{"compound": "InGaAl3P2As3", "space_group": "No. 8", "method": "GFN1-xTB (tight binding)", "average volume per atom [Å3/atom]": 23}
{"compound": "C40 CrSi2", "space_group": "P6222", "method": "DFT (PBE)", "average volume per atom [Å3/atom]": 12, "experiment": "volume 12.02 Å³/atom (diffraction)"}
{"compound": "In3GaPAs2Sb", "space_group": "Pm", "method": "DFT (PBE)", "average volume per atom [Å3/atom]": 29}
{"compound": "VSe", "space_group": "P63/mmc", "method": "SevenNet-l3i5 (machine-learned potential)", "average volume per atom [Å3/atom]": 18, "experiment": "volume 16.59 Å³/atom (diffraction)"}
{"compound": "HfSnSe3Te", "space_group": "No. 8", "method": "PBE+D3(BJ)", "average volume per atom [Å3/atom]": 27}
{"compound": "Pt-Co-Ni-Al compound PtCo2NiAl4", "space_group": "No. 123", "method": "SevenNet-l3i5 (machine-learned potential)", "average volume per atom [Å3/atom]": 12}
{"compound": "CsKPO3F", "space_group": "No. 62", "method": "DFT (r2SCAN)", "average volume per atom [Å3/atom]": 18}
{"compound": "SiC3", "space_group": "No. 115", "method": "DFT (PBE)", "average volume per atom [Å3/atom]": 8}
{"compound": "CoNiSi2", "space_group": "Pmn21", "method": "DFT (PBE)", "average volume per atom [Å3/atom]": 12}
{"compound": "K8Ag2Au2Bi3Sb", "space_group": "No. 8", "method": "DFT (PBE)", "average volume per atom [Å3/atom]": 36}
{"compound": "ordered In0.75Ga0.25N", "space_group": "No. 6", "method": "DFT (PBEsol)", "average volume per atom [Å3/atom]": 15}
{"compound": "otavite (CdCO3)", "space_group": "R-3c", "method": "PET-MAD-S 1.6 (machine-learned potential)", "average volume per atom [Å3/atom]": 11, "experiment": "volume 11.39 Å³/atom (diffraction)"}
{"compound": "Cd2MgZnS3Te", "space_group": "No. 6", "method": "PET-MAD-S 1.6 (machine-learned potential)", "average volume per atom [Å3/atom]": 25}
{"compound": "Ru-Pt-Ni-Al compound RuPt2NiAl4", "space_group": "No. 47", "method": "PET-OMat-S (machine-learned potential)", "average volume per atom [Å3/atom]": 14}
{"compound": "Li-Cd compound Li3Cd", "space_group": "No. 225", "method": "DFT (PBEsol)", "average volume per atom [Å3/atom]": 18}
{"compound": "thortveitite (scandium disilicate)", "method": "DFT (PBEsol)", "average volume per atom [Å3/atom]": 12, "experiment": "volume 11.47 Å³/atom (diffraction)"}